DFT results

- ZrS3 [P21/m]: HSE calculated smallest direct gap 2.07 eV [expt.: smallest direct gap 2.57 eV (ZrSe3 type, single crystal, E perpendicular to b, optical absorption)]
- PdTeI2 [P-1]: HSE calculated smallest direct gap 1.13 eV
- CuAlSnS4 [P4122]: HSE calculated smallest direct gap 1.85 eV
- double perovskite Mn2CrSbO6: HSE calculated smallest direct gap 3.59 eV
- PaCl5 [C2/c]: HSE calculated smallest direct gap 3.79 eV
- alpha-Ga4GeO8 [C2/m]: r2SCANh calculated smallest direct gap 4.12 eV, calculated E_gap with SO coupling 4.10 eV, calculated density 5.70 g/cm^3, E_hull (compound itself excluded from the hull) 2 meV/atom
- ε-FeSi: LDA calculated smallest direct gap 0.15 eV [expt.: smallest direct gap 0.08 eV (single crystal, 4.2 K, infrared reflectivity and THz spectroscopy)]
- cubic CdO2: HSE calculated smallest direct gap 3.19 eV